DFT results

crystal & space group & case & measured & functional & remark & result \\
\hline
scheelite-type ReRbO$_4$ & - & - & - & r2SCAN & - & net magnetization 0.00 μ_B/atom \\
AgLi$_3$Ge & R3m & - & - & r2SCAN+rVV10, from the Fermi surface & - & direction-averaged plasma frequency 5.30 eV \\
Co(VO)2(PO4)2 & P21/c & - & - & r2SCAN+U & without LO-TO splitting & top zone-centre optical mode 1144 cm⁻¹ \\
Ti3Sn2O10 & Cmm2 & - & - & r2SCAN with the gap of HSE06, with independent particles & - & largest principal static electronic refractive index n(0) 2.31; WDD single-effective-oscillator energy E$_o$ 7.4 eV \\
Sr2CuTeO6 & I4/m & - & - & Boltzmann equation in r2SCAN+U & without scattering by spins & ratio of κ$_{ph}$ along the most conductive direction to that along the least conductive (300 K, Boltzmann equation, r²SCAN+U) 1.27; smallest principal value of the lattice thermal conductivity tensor at 300 K from the Boltzmann transport equation with r²SCAN+U 2.44 W m⁻¹ K⁻¹; average lattice thermal conductivity at 300 K (r2SCAN+U) 2.88 W m⁻¹ K⁻¹ \\
GaCo$_2$Fe$_8$(310) surface & C2/m & - & - & r2SCAN & - & WF 4.06 eV \\
Ti$_3$Sr$_2$O$_8$ & C2/m & - & - & r2SCAN & - & modulus of rigidity (G) 94 GPa; E 236 GPa \\
Nb$_2$ZrC$_3$ & P$\bar{3}$m1 & - & - & r2SCAN, from the optical spectrum & - & Drude plasma frequency 5.51 eV \\
In$_5$ZnS$_8$ & F$\bar{4}$3m & - & - & r2SCAN & - & ρ$_{ph}$(300 K) along the best-conducting direction (r2SCAN, SOC-corrected where applicable) 72.28 μΩ cm \\
InTe & P6$_3$/mmc & - & InTe (P63/mmc): band gap 2.1 eV (film, 1 layer, scanning tunnelling spectroscopy) & HSE06+D3 & - & calculated E$_{gap}$ 0.81 eV \\
TiNi$_4$GeO$_8$ & Cm & - & - & r2SCAN+U & - & net magnetization 0.29 μ_B/atom \\
AlGd$_3$O$_6$ & Cmc2$_1$ & - & - & r2SCAN & without scattering by spins & phononic thermal conductivity κ$_{ph}$ parallel to the crystallographic a axis at 300 K from the BTE at the r2SCAN level 4.61 W m⁻¹ K⁻¹; lattice thermal cond. κ$_{latt}$ ∥ b (T = 300 K, r2SCAN, Boltzmann eq.) 3.63 W m⁻¹ K⁻¹; lattice thermal conductivity along [001] at 300 K obtained by solving the BTE with r2SCAN force constants 5.97 W m⁻¹ K⁻¹; direction-averaged phonon thermal conductivity of the isotopically pure crystal at 300 K from the Boltzmann transport equation with r2SCAN 4.76 W m⁻¹ K⁻¹; r2SCAN-BTE phonon thermal conductivity at 300 K, maximised over all directions 5.97 W m⁻¹ K⁻¹ \\
AlGaLa$_2$O$_6$ & R$\bar{3}$ & - & - & HSE06 & - & calculated E$_{gap}$ 5.78 eV \\
Pd$_4$Zr$_3$Si$_4$ & Immm & - & - & r2SCAN & - & mean atomic volume 16.1 Å³ per atom \\
IrLa$_6$O$_{12}$ & R$\bar{3}$ & - & - & r2SCAN & - & mean atomic volume 16.0 Å³ per atom \\
Pd$_5$Fe$_4$ & I4/mmm & double counting: fixed, bands: pbesol, kelvin: 600 & - & PBEsol+DMFT at 600 K with a fixed double counting & - & relative change in resistivity for a tenfold reduction in the assumed scattering rate 7 %; DMFT power factor in the paramagnetic state at 600 K 0.3 μW/(cm K²); κ$_{el}$ (DMFT, PM phase, T = 600 K) 14.7 W m⁻¹ K⁻¹ \\
GaAgSeS & I2$_1$2$_1$2$_1$ & - & GaAgSeS (alloy, I-42d): band gap 2.33 eV (nanostructure, UV-vis absorption edge extrapolation) & HSE06 & - & calculated smallest direct gap 1.83 eV; crystallographic density D$_x$ 5.13 g/cm³; signed distance to the hull of all other phases (positive above) 5 meV atom⁻¹ \\
calcite LuBO$_3$(10$\bar{1}$4) surface & - & - & - & r2SCAN & - & surface energy σ 0.99 J m-2 \\
Nb$_5$N$_4$ & I4/m & - & - & r2SCAN & - & incompressibility 303 GPa \\
Al$_7$Cu$_{16}$Tm$_6$ & Fm$\bar{3}$m & - & - & r2SCAN, at 300 K with vibrations & - & V(300 K) from r2SCAN with phonon contributions 15.63 Å³ per atom \\
brezinaite (Cr3S4) & C2/m & - & formation enthalpy -599.2 kJ/mol (brezinaite, 298.15 K) & r2SCAN & - & E$_{form}$ -1.02 eV atom⁻¹ \\
Li5YS4 & Immm & - & - & Boltzmann equation in r2SCAN+rVV10 & - & fraction of the phonon thermal conductivity carried by interband tunneling at 300 K (r2SCAN BTE) 5.06 %; lattice thermal conductivity anisotropy ratio κ$_{max}$/κ$_{min}$ at 300 K (BTE, r2SCAN) 1.91; minimum principal component of κ$_{ph}$(300 K) from the BTE at the r²SCAN level 3.74 W m⁻¹ K⁻¹; mean relative phonon linewidth at 300 K (BTE, r2SCAN) 2.49 %; mean phonon thermal conductivity κ$_{ph}$ at 300 K calculated using r2SCAN with van der Waals corrections 4.95 W m⁻¹ K⁻¹ \\
GeSb3Se6 & R3 & - & - & r2SCAN, from the Fermi surface & - & direction-averaged plasma frequency 1.59 eV \\
PbGeO3 & R-3 & - & - & r2SCAN & - & high-frequency dielectric constant ε$_∞$ (r2SCAN) 3.74 \\
CoBe8 & I4/mmm & - & - & r2SCAN & - & mean atomic volume 8.1 Å³ per atom \\
ZnCdS$_2$ & I$\bar{4}$2d & temperature: 300, grain: 20 & - & Boltzmann equation in PET-MAD, on a structure that the potential relaxed and DFT didn't & - & κ$_l$,avg (grain size 20 nm, 300 K, MLIP-BTE) 2.02 W m⁻¹ K⁻¹ \\
MgCa$_2$BaSi$_2$O$_8$ & P$\bar{3}$ & - & - & r2SCAN+rVV10 & - & modulus of rigidity (G) 69 GPa; E 173 GPa \\
Mn$_5$O$_8$ & C2/m & - & density 4.85 g/cm³ (monoclinic, 293 K) & r2SCAN+rVV10 & - & crystallographic density D$_x$ 5.05 g/cm³; signed distance to the hull of all other phases (positive above) -8 meV atom⁻¹; cohesive energy of the solid 5.21 eV atom⁻¹ \\
filled skutterudite Fe$_4$LaAs$_{12}$ & - & - & - & r2SCAN & - & ħω_p (minimum over directions) 1.14 eV; largest principal value of the plasma frequency tensor 1.14 eV; ω$_p$ (E ∥ a) 1.14 eV; ħω_p,b 1.14 eV; c-axis plasma frequency 1.14 eV; RMS Fermi velocity v$_F$,rms 1.45 10⁵ m/s \\
Mg$_5$CaO$_6$ & C2/m & - & - & r2SCAN & - & r2SCAN-BTE phonon thermal conductivity at 300 K, maximised over all directions 15.71 W m⁻¹ K⁻¹ \\
Mg2VN3 & Cmc21 & - & - & DD-r2SCANH & - & calculated E$_{gap}$ 3.45 eV \\
TiBi$_2$O$_5$ & Cmc2$_1$ & - & - & r2SCAN & - & phononic thermal conductivity κ$_{ph}$ parallel to the crystallographic a axis at 300 K from the BTE at the r2SCAN level 1.12 W m⁻¹ K⁻¹; lattice thermal cond. κ$_{latt}$ ∥ b (T = 300 K, r2SCAN, Boltzmann eq.) 1.33 W m⁻¹ K⁻¹; lattice thermal conductivity along [001] at 300 K obtained by solving the BTE with r2SCAN force constants 1.56 W m⁻¹ K⁻¹; thermal-conductivity-weighted median phonon mean free path at 300 K from r2SCAN BTE calculations 5.2 nm; direction-averaged phonon thermal conductivity of the isotopically pure crystal at 300 K from the Boltzmann transport equation with r2SCAN 1.34 W m⁻¹ K⁻¹; relative weight of four-phonon processes in the scattering of heat-conducting phonons at 300 K (r2SCAN Boltzmann transport) 20.5 % \\